{"formula": "WVS4", "sg": "P-6m2", "xc": "PBE+D3(BJ)", "lattice constant a [Å]": 3.147, "lattice constant c [Å]": 11.84}
{"formula": "Ta3CN2", "sg": "P-6m2", "case": "neutral H interstitial, 24-atom cell, from the pure elements", "xc": "PET-MAD-S 1.6 (machine-learned potential)", "defect formation energy [eV]": 0.39}
{"formula": "(110) B2 nickel monoaluminide surface", "case": "8.2 Å film", "xc": "PW91", "remark": "doubtful: it includes the strain energy of another functional's geometry", "surface energy [J/m²]": 1.54}
{"formula": "L10 AuCu", "sg": "P4/mmm", "xc": "PBE", "density of states within about 0.4 eV of the Fermi level [states/eV per atom]": 0.303}
{"formula": "Si₃Ge₃N₈", "sg": "No. 6", "case": "neutral Va_N defect (site 5 of 8), 28-atom cell", "xc": "PBE", "remark": "doubtful: the moment doesn't fit the electron count, so bands are partly filled on this k-mesh", "net spin moment of the cell [μB]": 0.500, "largest spin moment on one atom [μB]": 0.270}
{"formula": "3R-tungsten disulphide", "case": "2D slab, 2 layers", "xc": "rev-vdW-DF2", "cleavage energy [J/m²]": 0.38}
{"formula": "hexagonal WO3", "sg": "P6/mmm", "case": "(11-20) surface, 8.6 Å film", "xc": "PBE", "remark": "doubtful: it includes the strain energy of another functional's geometry", "surface energy [J/m²]": 1.21}
{"formula": "Nb₂VSn intermetallic", "sg": "No. 40", "xc": "PET-OMat-S (machine-learned potential)", "bulk modulus [GPa]": 140}
{"formula": "H2CdO2", "sg": "P-3m1", "case": "sheet, 4 layers", "xc": "LDA", "electron affinity [eV]": 2.75}
{"formula": "SrCaPbTiO₆", "sg": "No. 82", "xc": "PBEsol", "remark": "doubtful: the cell and its end members may not have kept one structure", "energy of mixing from Sr2PbTiO6 and Ca2PbTiO6 in the I4/m structure [meV/atom]": -0.852}
{"formula": "yttrium indium nitride YIn₂N₃", "sg": "No. 71", "case": "(010) face, 9.7 Å film", "xc": "PBE", "surface energy [J/m²]": 0.77}
{"formula": "titanium orthosilicate (TiSiO₄)", "sg": "No. 26", "case": "(010) face, 15.3 Å film", "xc": "HSE06", "theoretical smallest direct gap [eV]": 4.717}
{"formula": "cubic trihafnium tetranitride", "case": "S_N defect, 1 in 16", "xc": "PBE", "lattice constant a [Å]": 6.807, "mean distance from the doped site to its 9 nearest neighbours [Å]": 2.556, "change in volume per atom [%]": 4.324}
{"formula": "Ga5P3As2", "sg": "R3m", "xc": "LDA", "mean electron mass [electron masses]": 0.07}
{"formula": "hafnium titanium silicide HfTiSi₄", "sg": "No. 38", "case": "(010) face, 3.6 Å film", "xc": "PET-OMat-S (machine-learned potential)", "surface energy [J/m²]": 1.88}
{"formula": "silver indium ditelluride (AgInTe₂)", "sg": "No. 115", "xc": "PBEsol", "lattice constant a [Å]": 4.521, "lattice constant c [Å]": 6.460, "density [g/cm³]": 6.010, "mean distance to the nearest neighbour [Å]": 2.757, "mean distance from Te to its 4 nearest neighbours [Å]": 2.779, "observed": "AgInTe2 (chalcopyrite, I-42d): density 6.12 g/cm³ (X-ray)"}
{"formula": "calcium orthoplumbate (Ca₂PbO₄)", "sg": "No. 55", "xc": "MACE-MPA-0 (machine-learned potential)", "shear modulus (Hill average) [GPa]": 51.56, "Young's modulus (Hill average) [GPa]": 133.3, "Poisson's ratio (Hill average)": 0.293, "longitudinal speed of sound in a polycrystal [km/s]": 5.499, "transverse speed of sound in a polycrystal [km/s]": 2.975, "elastic Debye temperature [K]": 407.2}
{"formula": "tantalum metal (Ta)", "case": "slab cut parallel to the (110) plane, about 14 Å thick, with Au for the outermost Ta", "xc": "PBE", "work function [eV]": 4.33}
{"formula": "Ga5P2As2Sb", "sg": "Cm", "case": "neutral As-on-Ga antisite (next to 4 P), 30-atom cell", "xc": "PBEsol", "mean outward shift of the defect site's first shell of neighbours [Å]": 0.111, "largest shift of a host atom [Å]": 0.174}
{"formula": "(110) L10 NiZn surface", "case": "3.8 Å film", "xc": "PBE", "remark": "doubtful", "density of states within about 0.2 eV of the Fermi level [states/eV per atom]": 0.518}
{"formula": "magnesium zinc oxide MgZnO₂", "sg": "No. 26", "case": "neutral Va_Mg defect, 32-atom cell", "xc": "PBE", "mean outward shift of the defect site's first shell of neighbours [Å]": 0.254, "largest shift of a host atom [Å]": 0.395}
{"formula": "tungsten diphosphide (WP₂)", "sg": "No. 36", "case": "(010) face, 16.8 Å film", "xc": "RPBE", "theoretical band gap [eV]": 0.00, "observed": "bulk WP2 (Cmc21): band gap 0 eV (a metal, no gap)"}
{"formula": "Cd6S3SeTe2", "sg": "P3m1", "xc": "PBE", "lattice constant a [Å]": 4.387, "lattice constant c [Å]": 21.55}
{"formula": "(110) CsCl-type SiRu surface", "sg": "No. 221", "case": "10.3 Å film", "xc": "r²SCAN", "surface energy [J/m²]": 1.70}